compound; symmetry; system; functional; calculated band gap Eg [eV]; observed
Zn2SrSb2; P-3m1, #164; -; MS2; 0.00; band gap 0.27 eV (polycrystal, thermal gap from the Seebeck maximum)
CsI; Fm-3m; +1.5% biaxial strain in the (001) plane; GW (G₀W₀@PBE); 5.89; unstrained CsI (Pm-3m): band gap 6.4 eV
Y2SSe2; P-6m2, #187; (0001) biaxial strain, ε = -1%; HSE06@PBE; 1.79; -
zinc-blende magnesium oxide; -; -; WC; 3.35; MgO (rock-salt, Fm-3m): band gap 7.8 eV (approximate)
GeSi3O8; C2; -1% biaxial strain in the (100) plane; PBEsol; 4.93; -
ordered Ga0.75Al0.25N; Pm, #6; Pm-ordered, unlike-pair fraction 33%; HSE06@PBE; 3.72; Ga0.75Al0.25N (alloy, amorphous): optical gap 4.1 eV (film, from transmission cutoff near 300 nm, UV-visible transmission)
Al3NAs2; Imm2, #44; -; revPBE; 0.00; -
CrTiO3; R32, #155; (0001)-plane biaxial strain: +3%, cell clamped out of plane; PBE; 0.00; -
SnSiO4; Pnc2; -; PBE; 2.08; -
ordered In0.75Ga0.25P; P-43m, #215; -; HSE06; 1.88; In0.75Ga0.25P (P63mc): band gap 1.6 eV (nanostructure, 10 K, photoluminescence assigned to band-to-band emission)
ordered PbS0.5Se0.5; P4/mmm, #123; -; r2SCAN; 0.41; PbS0.5Se0.5 (alloy, Fm-3m): band gap 0.33 eV (300 K)
TlO4Cl; F-43m, #216; (110) biaxial strain, ε = +1.5%; HSE06@PBE; 6.18; -
magnesium iodide; R-3m, #166; -; PBE+D3(BJ); 3.26; -
GaIn2As3; I-4m2, #119; (001) biaxial strain, ε = -2.4%; r²SCAN+rVV10; 0.00; -
BaLiAs; P-6m2, #187; (0001)-plane biaxial strain: +2.4%, cell clamped out of plane; HSE06; 1.20; -
zirconium diselenide; Pbcn, #60; -; PBE; 0.28; ZrSe2 (P-3m1): band gap 1.12 eV (single crystal, optical absorption)
Li2TaNbO6; P4/mmm; -; PBE0@PBE; 4.09; -
ZrSc2As2S2; Pmmm, #47; (010) biaxial strain, ε = -1.5%; LDA; 0.00; -
PdAl2Si2; P-3m1; on the lattice of PdAl2Ge2; PBE; 0.00; -
A15 Mo3Pt; Pm-3n; -; PBEsol+SOC; 0.00; band gap 0 eV (A15, a metal, no gap)
15R-zinc sulfide; R3m, #160; pressurized to 6 GPa; r2SCAN; 3.16; ZnS (sphalerite, F-43m) at ambient pressure: band gap 3.67 eV
GeHfO4; Cmmm, #65; -0.8% [001] uniaxial strain; vdW-DF-cx; 1.48; -
Pt3Ta2Se8; Pbam; -3% biaxial strain in the (001) plane; PBE0@PBE; 1.77; -
orthorhombic silver sulfate; -; -; B3LYP; 3.20; optical gap 3.86 eV (at room temperature, by diffuse reflectance, on a polycrystalline sample)